First-principles data

With PET-MAD-S 1.6 (machine-learned potential), we obtain for VTa3O10 (space group P-4) (remark: without LO-TO splitting) a highest phonon wavenumber at q = 0 (without LO–TO splitting) of 1012 cm^-1.
Calculations on zinc silicon nitride (space group P3m1) (ε_biax = +0.75% in the (0001) plane) with PET-OMat-S (machine-learned potential) (remark: without LO-TO splitting) yield a highest phonon wavenumber at q = 0 (without LO–TO splitting) of 973 cm^-1.
With r²SCAN, we obtain for NaCl-type strontium telluride a volume per atom of 37.8 Å3/atom.
With GGA-PBEsol, we obtain for γ-CuTi a density of electronic states g(E) within roughly 0.2 eV on either side of the Fermi level of 0.602 states/eV per atom and a mean Fermi velocity ⟨vF⟩ of 3.940 10⁵ m/s.
With r²SCAN, we obtain for ordered W0.5Mo0.5SSe (space group Pm) (remark: doubtful) an average electron effective mass of 0.55 m₀.
With optB88-vdW, we obtain for a freestanding sheet of bismuth sulfide a valence band maximum below the vacuum level of 6.64 eV.
Calculations on α-cristobalite silica with LDA yield a volume per atom of 11.9 Å3/atom. In the lab, it shows a volume of 14.27 Å³/atom (296 K, diffraction).
Calculations on KTiHf2O6 (space group Amm2) with GGA-PBEsol yield a magnetization M of 0.10 μB/atom.
With vdW-DF-C09, we obtain for AlB5Sb6 (space group Pm) a volume per atom of 20.2 Å3/atom.
Calculations on PtTaS2Se2 (space group P-3m1) with PBE+D3(BJ) yield a density of electronic states g(E) within roughly 0.2 eV on either side of the Fermi level of 0.339 states/eV per atom.
With GGA-PBE, we obtain for AgCrSe2 (space group R-3m) a density ρ of 6.567 g/cm^3, an avg. NN distance rNN of 2.649 Å, a cell parameter a of 3.717 Å, a c lattice constant of 20.15 Å and an average distance from the Ag site to its 6 nearest neighbors of 2.901 Å.
Calculations on titanium dioxide(B) (space group C2/m) (under uniaxial strain of -0.75% in the [010] direction) with Buckingham (force field) yield a ΔE vs. the undeformed cell of 0.632 meV/atom and an axial stress under uniaxial loading (tensile positive) of -2.283 GPa.
With LDA (VWN), we obtain for Ni6TaHf (space group P-6m2) a density of electronic states g(E) within roughly 0.2 eV on either side of the Fermi level of 0.466 states/eV per atom.
Calculations on 2H-gallium antimonide with PBE0 yield a computed bandgap of 1.33 eV. Experimentally, GaSb (P63mc) has a band gap of 0.84 eV (nanostructure, monochromated valence EELS onset).
With GGA-PBEsol, we obtain for Nb2ZrPb3O9 (space group Cmmm) (+2.4% biaxial strain in (001), no Poisson relaxation) a density of electronic states g(E) within roughly 0.4 eV on either side of the Fermi level of 0.333 states/eV per atom, a ΔE vs. the undeformed cell of 20.17 meV/atom and an avg. in-plane stress (+ = tension) of 9.239 GPa.
With PW91, we obtain for TiFe6Si6 (space group P6/mmm) a magnetization M of 0.62 μB/atom.